DFT results

[MACE-MPA-0+D3(BJ) (machine-learned potential)] monoclinic PbSiBr6 (C2, #5) (remark: without LO-TO splitting): highest phonon wavenumber at q = 0 (without LO–TO splitting) = 324 cm⁻¹
[Stillinger-Weber (force field)] CdHg4Te5 (Imm2) (remark: without LO-TO splitting): highest phonon wavenumber at q = 0 (without LO–TO splitting) = 192 cm⁻¹ [observed: Hg0.8Cd0.2Te (alloy, F-43m): highest zone-centre phonon 151.5 cm⁻¹ (film, 300 K, far-infrared reflectivity)]
[DFT-LDA] hexagonal MoSeTe (P6_3mc, #186) (remark: without LO-TO splitting): highest phonon wavenumber at q = 0 (without LO–TO splitting) = 325 cm⁻¹
[MACE-MPA-0 (machine-learned potential)] zinc blende CuCl (F-43m, #216), +1% uniaxial strain along [001] (remark: without LO-TO splitting): highest phonon wavenumber at q = 0 (without LO–TO splitting) = 144 cm⁻¹ [observed: unstrained CuCl (F-43m): highest zone-centre phonon 173 cm⁻¹ (single crystal, 80 K, Raman)]
[DFT-LDA] α-Mg, +2.25% uniaxial strain along [11-20] (remark: without LO-TO splitting): highest phonon wavenumber at q = 0 (without LO–TO splitting) = 267 cm⁻¹ [observed: unstrained Mg (hcp, P63/mmc): highest zone-centre phonon 7.23 THz (290 K, Γ3+ mode, from force-constant fit to measured phonon data)]
[SCAN] Li2NaBi (Fm-3m) (remark: doubtful; without LO-TO splitting): highest phonon wavenumber at q = 0 (without LO–TO splitting) = 359 cm⁻¹
[PET-OMAD-S (machine-learned potential)] tetragonal BaTiO3 (P4mm, #99), at 4 GPa (remark: without LO-TO splitting): highest phonon wavenumber at q = 0 (without LO–TO splitting) = 497 cm⁻¹ [observed: BaTiO3 (tetragonal perovskite, P4mm) at ambient pressure: highest zone-centre phonon 520 cm⁻¹ (powder, 300 K, Raman spectroscopy)]
[MACE-MPA-0 (machine-learned potential)] orthorhombic HfFeCoNi (Pmm2, #25) (remark: without LO-TO splitting): highest phonon wavenumber at q = 0 (without LO–TO splitting) = 205 cm⁻¹